{"formula": "MoSeS", "sg": "C2/m, no. 12", "xc": "PET-OMat-S+D3(BJ) (machine-learned potential)", "atomic volume [Å³ per atom]": 18.6}
{"formula": "ZrN (zirconium nitride)", "sg": "P6_3/mmc, no. 194", "case": "(10-10) facet, t_film = 13.8 Å", "xc": "rev-vdW-DF2", "electronic density of states near the Fermi level (within about 0.2 eV) [states/eV per atom]": 0.374}
{"formula": "TaS2 (tantalum sulfide)", "sg": "R-3m, no. 166", "xc": "DFT (r2SCAN)", "remark": "doubtful: it includes the strain energy of another functional's geometry", "formation enthalpy [eV/atom]": -1.19, "experimental value": "TaS2 (phase not stated): formation enthalpy = -84.6 kcal/mol (298 K)"}
{"formula": "In3Al4P3As4", "sg": "R3m", "case": "Ge substituting for P (site 3 of 3), 1 in 12", "xc": "DFT (PBE)", "remark": "doubtful", "calculated maximum bandgap in the neighbourhood of the Fermi energy [eV]": 0.816}
{"formula": "moganite (SiO2)", "xc": "HSE06@PBE", "calculated maximum bandgap in the neighbourhood of the Fermi energy [eV]": 7.648, "calculated occupied-unoccupied gap [eV]": 7.648, "experimental value": "SiO2 (hexagonal, P3121): band gap = 8.9 eV (direct)"}
{"formula": "1T-PtSe2", "sg": "P-3m1", "xc": "PBE+D3(BJ)", "atomic volume [Å³ per atom]": 19.8, "experimental value": "volume = 20.18 Å³/atom (diffraction)"}
{"formula": "In2Al2As3Sb", "sg": "R3m", "case": "Si substituting for Sb, 1 in 4", "xc": "MACE-MPA-0 (machine-learned potential)", "substitution energy E_sub [eV]": 0.55}
{"formula": "YScInN3 (yttrium scandium indium nitride)", "sg": "Amm2, no. 38", "xc": "DFT (PBE)", "energy of mixing ΔE_mix (reference states: YSc2N3 and YIn2N3, both in space group Cmcm) [meV/atom]": 25.34}
{"formula": "GaAlBAs3(11-20) slab", "sg": "P3m1, no. 156", "case": "t_film = 7.7 Å", "xc": "revPBE", "remark": "doubtful: it includes the strain energy of another functional's geometry", "surface energy per unit area [J/m²]": 0.34}
{"formula": "Si3Ge2Sn(100) slab", "sg": "Imm2, no. 44", "case": "H-passivated thin film, t = 4.1 Å", "xc": "DFT (PBE)", "surface energy referenced to the bulk and molecular H2 [J/m²]": 0.225}
{"formula": "cubic BSb(110) slab", "case": "t_film = 3.7 Å", "xc": "RPBE", "calculated E_gap [eV]": 0.91}
{"formula": "Ca3Au3PSb2", "sg": "P-6, no. 174", "xc": "PET-OMat-S (machine-learned potential)", "atomic volume [Å³ per atom]": 23.3}